According to r2SCAN+D3(BJ), orthorhombic BiSbSe3 in Pmn21, No. 31 has an average volume per atom of 28 Å^3/atom. According to r2SCAN meta-GGA, monoclinic CaSe2 in C2/c, No. 15 has an average volume per atom of 26 Å^3/atom. According to SevenNet-l3i5 (machine-learned potential), monoclinic Co2FeGaIn3 in C2/m, No. 12 has an average volume per atom of 17 Å^3/atom. At the r2SCAN+SOC level, hexagonal MoRu3 in P63/mmc, No. 194 shows an average volume per atom of 14 Å^3/atom. At the DFT (PBEsol) level, monoclinic Ge4PdPt3 in Pm, No. 6 shows an average volume per atom of 16 Å^3/atom. According to HSEsol+SOC, Rh3Al in Pm-3m has an average volume per atom of 13 Å^3/atom. According to r2SCAN+D3(BJ), 1T-TaSe2 in P-3m1 has an average volume per atom of 22 Å^3/atom. When TaSe2 (P63/mmc) is measured, the volume is 21.58 Å³/atom (diffraction). At the DFT (PBEsol) level, orthorhombic F7HMgSrZn2 in Amm2, No. 38 shows an average volume per atom of 13 Å^3/atom.